DFT results

ZnHgSe2 (P3m1) was studied in PBEsol, where its density equals 6.879 g/cm³, its mean distance to the nearest neighbour equals 2.503 Å, its lattice constant a equals 4.145 Å, its lattice constant c equals 6.877 Å and its mean distance from the Se site to its 4 nearest neighbours equals 2.557 Å. Ca4SnBi (P4mm) was studied in r²SCAN, where its density equals 4.044 g/cm³, its mean distance to the nearest neighbour equals 3.212 Å, its lattice constant a equals 4.885 Å, its lattice constant c equals 8.396 Å and its mean distance from the Sn site to its 9 nearest neighbours equals 3.361 Å. Within PBEsol, Ga4FeMnO8 (F-43m) (-3.6% [110] uniaxial strain) (remark: not the ground state) is found to have a density of 5.850 g/cm³, a mean distance to the nearest neighbour of 1.982 Å, a shortest distance from O to its first shell of neighbours of 1.974 Å, a longest distance from O to its first shell of neighbours of 2.036 Å and a mean transverse strain of 1.169 %. Pb2AlZr (Pmma) was studied in LDA, where its density equals 9.640 g/cm³, its mean distance to the nearest neighbour equals 2.984 Å, its lattice constant a equals 8.312 Å, its lattice constant b equals 4.245 Å, its lattice constant c equals 5.200 Å and its mean distance from the Al site to its 12 nearest neighbours equals 3.221 Å. Within PBEsol, CaAsO3 (Fm-3m) is found to have a density of 4.636 g/cm³, a mean distance to the nearest neighbour of 2.048 Å, a lattice constant a of 7.759 Å and a mean distance from the Ca site to its 12 nearest neighbours of 2.745 Å. Within PBE, TaInSr2O6 (Fm-3m) is found to have a density of 6.702 g/cm³, a mean distance to the nearest neighbour of 2.189 Å, a lattice constant a of 8.252 Å and a shortest distance from In to another atom of 2.138 Å. Experiment gives it a = 8.212 Å (diffraction). Within PBE, mercury (P6/mmm) is found to have a density of 11.58 g/cm³. Experiment gives Hg (solid, R-3m) a density of 14.26 g/cm³ (single crystal, 227 K). Li4Br3Cl (Pm-3m) was studied in PBE, where its density equals 3.143 g/cm³, its mean distance to the nearest neighbour equals 2.715 Å, its lattice constant a equals 5.430 Å and its mean distance from the Li site to its 6 nearest neighbours equals 2.715 Å. Zr2HfBa3O9 (Cmmm) was studied in PBEsol, where its density equals 6.998 g/cm³, its mean distance to the nearest neighbour equals 2.252 Å, its lattice constant a equals 5.898 Å, its lattice constant b equals 17.69 Å, its lattice constant c equals 4.170 Å and its mean distance from the Zr site to its 5 nearest neighbours equals 2.089 Å. Within PBEsol, BiLiCs2Br6 (P4/mmm) is found to have a density of 4.444 g/cm³, a mean distance to the nearest neighbour of 2.963 Å, a lattice constant a of 5.630 Å, a lattice constant c of 11.33 Å and a mean distance from the Br site to its 2 nearest neighbours of 2.821 Å. Within rev-vdW-DF2, Pt2NbSe6 (P-3m1) is found to have a density of 8.167 g/cm³, a mean distance to the nearest neighbour of 2.560 Å, a lattice constant a of 3.678 Å, a lattice constant c of 16.61 Å and a mean distance from the Nb site to its 6 nearest neighbours of 2.650 Å. Within PBEsol, Ni4GeSi (C2/m) is found to have a density of 7.380 g/cm³, a mean distance to the nearest neighbour of 2.279 Å, a lattice constant a of 6.762 Å, a lattice constant b of 3.627 Å, a lattice constant c of 6.762 Å and a β of the conventional cell of 114.4 °.